Computed values

MgNiCr4O8 in F-43m was studied in HSE, where its largest spin moment on one atom equals 2.915 μB.

Al2SeS in P-6m2 (P-6m2 order with 33% unlike pairs) was studied in PBE+D3(BJ), where its volume equals 22.9 Å³ per atom.

Within HSE06@PBE, ordered W0.5Mo0.5S0.25Se1.75 in Pm (+4.5% biaxial strain in the (001) plane) is found to have a computed smallest direct gap of 1.468 eV.

SnCdO2 in P4mm (on the lattice of SnZnO2) was studied in PBE+D3(BJ), where its hole mass (harmonic mean over directions) equals 0.831 m_e.

A 2D sheet of PTeAsSe2 (+6% uniaxial strain in its plane, at right angles to a shortest lattice vector) was studied in PW91 (remark: doubtful: the gap is so narrow that the bands may be crossed or inverted), where its computed smallest direct gap equals 0.214 eV.

In2GeSiO7 in Cm (-2% uniaxial strain along [100]) was studied in HSE06@PBE, where its computed band gap equals 4.25 eV.

WMo2ReSe8 in Pmm2 was studied in GFN1-xTB (tight binding) (remark: doubtful: it relaxed to a cell whose proportions differ from the given one's by over 8%), where its computed band gap equals 0.00 eV.

Within GGA-PBE, Ti2MoNbRu4 in Pmmm (-2.4% biaxial strain in the (100) plane) is found to have a volume of 14.6 Å³ per atom.

Within PBE+U, Sr5Cr2BiO10 in I4/mmm is found to have a volume of 14.5 Å³ per atom.

In the lab, unstrained CaF2 (Fm-3m) shows a band gap of 12.0 eV (298 K). Within GW (G0W0 from PBE), fluorite calcium difluoride (-0.5% uniaxial strain along [001]) is found to have a computed band gap of 10.40 eV.

Within PET-MAD-S 1.6 (machine-learned potential), TiNb2TaC4 in P2/m (+2.4% uniaxial strain along [010]) (remark: without LO-TO splitting) is found to have a highest zone-center phonon of 661 cm⁻¹.

FeCo2Pd in P4mm was studied in EAM (force field), where its shear modulus (Hill average) equals 51.24 GPa, its Young's modulus (Hill average) equals 139.9 GPa, its elastic constant C11 equals 249.6 GPa, its elastic constant C12 equals 114.5 GPa, its elastic constant C13 equals 163.0 GPa and its elastic constant C33 equals 179.9 GPa.

Within GGA-PBE, Cu2PbGeSe4 in I-4 is found to have a volume of 26.1 Å³ per atom.

Within GGA-PBEsol, In2AlN3 in I-4m2 (on the lattice of Ga2AlN3) is found to have a mean distance to the nearest neighbour of 1.899 Å and a mean distance from the In site to its 4 nearest neighbours of 2.007 Å.

NiAgAl2 in R-3m was studied in MACE-MPA-0 (machine-learned potential), where its volume equals 14.6 Å³ per atom.

Within GGA-PBEsol, Hf2NbN3 in I4/mmm is found to have a volume of 11.1 Å³ per atom.

In experiments on In0.5Al0.5N (alloy, wurtzite, P63mc), the optical gap is 2.56 eV (film, sputtered on sapphire, degenerate n-type 10^20-10^21 cm-3, Burstein-Moss shifted). ordered In0.5Al0.5N in P-4m2 was studied in HSE, where its computed smallest direct gap equals 2.268 eV.

PbSi5 in P3m1 (+1.2% uniaxial strain along [0001]) was studied in GGA-PBEsol, where its density of states within about 0.2 eV of the Fermi level equals 0.174 states/eV per atom, its energy relative to the unstrained cell equals 1.315 meV/atom and its uniaxial stress, positive in tension equals 1.422 GPa.

Experiment gives CrCl2 (Pnnm) a density of 2.88 g/cm³ (298 K). chromium dichloride in Pnn2 was studied in GGA-PBEsol, where its lattice constant a equals 5.900 Å, its lattice constant b equals 6.421 Å, its lattice constant c equals 3.367 Å, its density equals 3.200 g/cm³ and its mean distance to the nearest neighbour equals 2.339 Å.

Within LDA, NbSiC2 in P3m1 (-1.6% biaxial strain in the (0001) plane) is found to have a density of states within about 0.4 eV of the Fermi level of 0.391 states/eV per atom.

Within SevenNet-0 (machine-learned potential), CsYTi2O6 in P4/mmm is found to have a formation energy of -2.89 eV per atom.

Within GGA-PBEsol, Au5Pd3Sn8 in P-3m1 is found to have a density of states within about 0.4 eV of the Fermi level of 0.376 states/eV per atom.

Ge5Si in P3m1 was studied in GW (G0W0 from PBE) (remark: doubtful: the step to a band edge, which was taken from another method's bands, may not hold here), where its computed smallest direct gap equals 0.710 eV.

In the lab, unstrained ZnGeN2 (Pna21) shows a highest zone-centre phonon of 785.9 cm⁻¹ (single crystal, polarized micro-Raman). zinc germanium dinitride in R3m (on the lattice of ZnSiN2) was studied in AM05 (remark: without LO-TO splitting), where its highest zone-center phonon equals 862 cm⁻¹.

In experiments on TiO2 (anatase, I41/amd), the band gap is 3.2 eV. Within HSEsol, titanium(IV) oxide in C222_1 is found to have a computed band gap of 4.82 eV.

tin monocarbide in R-3m was studied in GGA-PBEsol, where its volume equals 16.4 Å³ per atom.

SnZn5S3Se3 in P3m1 was studied in GGA-PBE, where its computed smallest direct gap equals 1.002 eV.

In experiments on Li2ZrF6 (P-31m), the volume is 11.09 Å³/atom (diffraction). Within LDA, dilithium hexafluorozirconate in P-31m is found to have a volume of 10.4 Å³ per atom.

Within GGA-PBEsol, K5AgTe3 in P-62m (on the lattice of K5AgSe3) is found to have a mean distance to the nearest neighbour of 3.024 Å and a mean distance from the Te site to its first shell of neighbours of 2.660 Å.

PbCaW2S6 in P4/mmm was studied in LDA (remark: doubtful), where its density of states within about 0.2 eV of the Fermi level equals 0.378 states/eV per atom.

Au4Al5Ga3 in P-42m (P-42m order with 58% unlike pairs) was studied in MACE-MPA-0 (machine-learned potential) (remark: without LO-TO splitting), where its highest zone-center phonon equals 285 cm⁻¹.

Ag2ZnC4N4S4 in C2/c (+1.5% uniaxial strain along [100]) was studied in PET-OMat-S (machine-learned potential), where its energy relative to the unstrained cell equals 0.310 meV/atom and its uniaxial stress, positive in tension equals 0.331 GPa.